Computed values

## AlScO3 (P3m1, trigonal)
GGA-PBEsol results
computed E_g (direct): 3.512 eV

## WSSe (P-6m2), +4.5% biaxial strain in the (0001) plane, other dimensions held
PBE0@PBE results
computed E_g (direct): 2.063 eV
measured: WSSe (alloy, P63/mmc): optical gap = 1.77 eV (1 layer, micro-photoluminescence peak)

## AlOI (Pmmn)
HSE06@PBE results
computed E_g (direct): 3.074 eV

## LiSbO2 (P3m1, trigonal)
HSE06@PBE results
computed E_g (direct): 2.396 eV

## wurtzite InP (P63mc), -3% biaxial strain in the (11-20) plane, other dimensions held
PBE+D3 results
computed E_g (direct): 1.020 eV
measured: InP (P63mc): band gap = 1.42 eV (nanostructure, 300 K, photoluminescence)

## Ga5AlAs6 (P3m1, trigonal), on the lattice of Ga5AlP6
HSE06@PBE results
computed E_g (direct): 1.752 eV

## rhombohedral SbI3 (R-3)
LDA results
computed E_g (direct): 1.922 eV
measured: band gap = 2.3 eV

## CdZn2S3 (P3m1, trigonal), -1.2% uniaxial strain along [1-100]
r²SCAN results
computed E_g (direct): 1.896 eV